Simulation summary

According to r2SCAN+D3(BJ), triclinic CH7F5N6O2S (space group #2) (under 2 GPa pressure) has an a-axis lattice constant of 6.609 Å, a lattice parameter b of 7.307 Å, a lattice parameter c of 8.282 Å, a theoretical density of 2.298 g/cc, a mean distance to the closest neighbouring atom of 1.231 Å and a shortest center-to-vertex distance in the O coordination polyhedron of 1.242 Å. At the BEEF-vdW level, rhombohedral Sr2TeI2 (space group #166) shows a hole effective mass m_h* harmonically averaged over directions of 0.783 m_0, a Voigt–Reuss–Hill shear modulus of 6.72 GPa, a VRH-averaged elastic modulus E of 17.14 GPa, a C11 of 31.36 GPa and a C12 of 8.28 GPa. According to PET-MAD-S 1.6 (machine-learned potential), tetragonal InAlAsSb (space group #123) has a volume of 23.4 Å3/atom. At the PET-OMat-S (machine-learned potential) level, rhombohedral LaPt4NiGa2 (space group #166) shows a Voigt–Reuss–Hill shear modulus of 34.46 GPa, a VRH-averaged elastic modulus E of 95.04 GPa, a C11 of 208.0 GPa, a C12 of 136.0 GPa, a C13 of 91.07 GPa and a C33 of 155.8 GPa. At the DFT-PBEsol level, Hf7AlC2N2 (space group Pmm2) (at 4 GPa) shows an average DOS within approximately ±0.4 eV of the Fermi level of 0.478 states/eV per atom. At the r2SCAN+D3(BJ) level, monoclinic MnPtO4 (space group #12) shows a ⟨d⟩ from the Pt site to its 6 NNs of 2.020 Å. According to DFT-PBEsol, orthorhombic Zr4NO (space group #47) has an average DOS within approximately ±0.4 eV of the Fermi level of 0.491 states/eV per atom and a relative energy E_rel (reference: I41md ordering) of 2.560 meV atom⁻¹. Measurements on PdAsSe (P213) find a volume of 18.87 Å³/atom (diffraction). According to MACE-MPA-0 (machine-learned potential), cubic PdAsSe (space group #198) has a volume of 19.3 Å3/atom. According to DFT (LDA), tetragonal Ti3Fe2Ag (space group #123) has an average DOS within approximately ±0.2 eV of the Fermi level of 0.762 states/eV per atom. At the DFT-HSE06 level, hexagonal MoCoGaC (space group #186) shows a Voigt–Reuss–Hill shear modulus of 105.2 GPa, a VRH-averaged elastic modulus E of 271.4 GPa, a relative energy vs. the P-3m1 polymorph of -7.43 meV atom⁻¹, a Poisson's ratio ν_H in the Hill approximation of 0.289, a polycrystalline longitudinal elastic wave velocity v_l of 6.476 km s⁻¹ and a polycrystalline shear wave velocity of 3.527 km s⁻¹. According to SevenNet-l3i5 (machine-learned potential), tetragonal La5KS8 (space group #82) has a min. optical phonon freq. at Γ (imag. as negative) of 65.95 cm⁻¹. At the rVV10 level, orthorhombic TaRu2Al6 (space group #69) shows an average DOS within approximately ±0.2 eV of the Fermi level of 0.842 states/eV per atom.